First-principles data

According to DFT-HSE06, ScZrV2Bi2 (I4mm) has a volume per atom of 20.3 Å³/atom.
According to DFT-r2SCAN, monoclinic Ga2Li2Se3Te (C2, no. 5) has a volume per atom of 24.9 Å³/atom.
At the r2SCAN+rVV10 level, 1T-HfS2 (P-3m1, no. 164) (under biaxial strain of -0.75% in the (0001) plane) shows a volume per atom of 22.0 Å³/atom.
According to DFT-PBEsol, tetragonal KCsH2I4 (I422, no. 97) (external pressure of 1.5 GPa) has a volume per atom of 33.3 Å³/atom.
In the lab, SnCu3 (Cmcm) shows a volume of 14.28 Å³/atom (293 K, diffraction). According to MACE-MPA-0 (machine-learned potential), tetragonal SnCu3 (I4/mmm, no. 139) has a volume per atom of 14.4 Å³/atom.
At the DFT-PBEsol level, tetragonal SnBi2Te (I-42d, no. 122) shows a volume per atom of 40.9 Å³/atom.
At the r2SCAN+SOC level, trigonal WHfC (P31m, no. 157) shows a volume per atom of 13.9 Å³/atom.
According to DFT-HSE06, PdGe2 (Pnnm) has a volume per atom of 17.5 Å³/atom.
Experiment gives Se (R-3) at ambient pressure a volume of 27.51 Å³/atom (diffraction). According to DFT (LDA), rhombohedral Se (R-3) (at 2 GPa) has a volume per atom of 22.5 Å³/atom.
At the PET-MAD-S 1.6 (machine-learned potential) level, orthorhombic PbSi3CGe3 (Pmm2, no. 25) (under biaxial strain of +2.4% in the (100) plane) shows a volume per atom of 21.1 Å³/atom.
According to rev-vdW-DF2, tetragonal SnPtIrSc (I-4m2, no. 119) has a volume per atom of 17.3 Å³/atom.
At the PET-OMat-S (machine-learned potential) level, hexagonal InPtTi (P63/mmc, no. 194) shows a volume per atom of 17.7 Å³/atom.
According to r2SCAN+D3(BJ), tetragonal ScCuCl4 (I-4, no. 82) has a volume per atom of 25.2 Å³/atom.
At the DFT (LDA) level, Zr3Se2 (I4/mmm) shows a volume per atom of 20.3 Å³/atom.
According to AM05, trigonal AlSiCN (P3m1, no. 156) (under uniaxial strain of -1.6% in the [11-20] direction) has a volume per atom of 10.3 Å³/atom.
At the PET-MAD-S 1.6 (machine-learned potential) level, rhombohedral GaHgSbTe (R3m, no. 160) shows a volume per atom of 32.0 Å³/atom.
At the DFT-HSE06 level, SrAu2Cd (R-3m) shows a volume per atom of 25.4 Å³/atom.
At the DFT-r2SCAN level, TaWMo3 (I4mm) shows a volume per atom of 16.1 Å³/atom.
At the PET-OMAD-S (machine-learned potential) level, PbGe8Si3 (P3m1) shows a volume per atom of 23.3 Å³/atom.
At the vdW-DF3-opt1 level, orthorhombic GaAlO2Cl2 (Pmm2, no. 25) shows a volume per atom of 15.3 Å³/atom.
At the DFT-PBEsol level, orthorhombic Ga5PAsSb3 (Imm2, no. 44) (external pressure of 1 GPa) shows a volume per atom of 25.1 Å³/atom.
According to DFT-PBEsol, orthorhombic FeSeS (Pmn21, no. 31) has a volume per atom of 14.4 Å³/atom.
At the DFT-PBEsol level, trigonal GaIn2La3 (P-3m1, no. 164) shows a volume per atom of 28.3 Å³/atom.
At the optPBE-vdW level, trigonal WTiC (P31m, no. 157) shows a volume per atom of 12.7 Å³/atom.